Simulation summary

- Zn6MoZr (P4/mmm, tetragonal): MACE-MPA-0 (machine-learned potential) average volume per atom 15.9 Å3/atom
- Ru3WTi4 (P4/mmm, tetragonal): HSEsol average volume per atom 14.3 Å3/atom
- ordered Sr0.5Ca0.5Y2Ag2Au (Imm2, orthorhombic): optB88-vdW average volume per atom 24.1 Å3/atom
- ordered Cs0.75Rb0.25CN (Fmm2, orthorhombic): HSE average volume per atom 30.6 Å3/atom
- InZnZrHf (P4mm, tetragonal): HSE average volume per atom 20.0 Å3/atom
- GaMo2C MAX phase (P6_3/mmc, hexagonal): MACE-MPA-0 (machine-learned potential) average volume per atom 13.3 Å3/atom
- Rb2ZnGeTe4 (I-42m): LDA average volume per atom 31.6 Å3/atom
- GePb2C2Sn (I-4m2): LDA average volume per atom 21.6 Å3/atom
- V5Mo2 (I4/mmm), at 5 GPa: vdW-DF3-opt1 average volume per atom 13.3 Å3/atom
- KAgH2 (R3m, rhombohedral): r²SCAN average volume per atom 14.5 Å3/atom
- Ba5Ca3Cd2 (P1): MACE-MPA-0 (machine-learned potential) average volume per atom 46.5 Å3/atom
- C54 NbSi2: GGA-PBEsol average volume per atom 14.4 Å3/atom [experimental value: NbSi2 (P6222): volume 14.60 Å³/atom (diffraction)]
- NbB4 (P6_3/mmc, hexagonal): GGA-PBEsol average volume per atom 8.7 Å3/atom
- ordered In0.25Ga0.75P (P3m1, trigonal), -2.4% (10-10) biaxial strain: PET-OMat-S (machine-learned potential) average volume per atom 21.5 Å3/atom
- TiRu2CN2 (P-3m1): r²SCAN average volume per atom 9.9 Å3/atom
- AlPdRh2 (P4/mmm, tetragonal): HISS average volume per atom 13.7 Å3/atom
- CaO2 (Cmcm): HSE average volume per atom 14.2 Å3/atom
- ScGe2GaSe5 (P3m1, trigonal): LDA average volume per atom 22.2 Å3/atom
- NiPtCo4 (P6/mmm, hexagonal): HSE average volume per atom 12.1 Å3/atom
- AgScTe2 (P-42_1m, tetragonal): HSE average volume per atom 26.8 Å3/atom
- Sc2O (P-3m1, trigonal): MACE-MPA-0 (machine-learned potential) average volume per atom 15.4 Å3/atom
- beta-TiAl2O5 (Cmcm, orthorhombic), ε_[001] = +2%, uniaxial: rigid-ion Morse (force field) (remark: doubtful: it relaxed to a cell whose proportions differ from the given one's by over 8%) average volume per atom 10.3 Å3/atom
- BiHgSrK (F-43m, cubic): GGA-PBEsol average volume per atom 33.0 Å3/atom
- M-YTaO4 (C2/c): r²SCAN average volume per atom 12.3 Å3/atom [experimental value: YTaO4 (P2/c): volume 12.21 Å³/atom (diffraction)]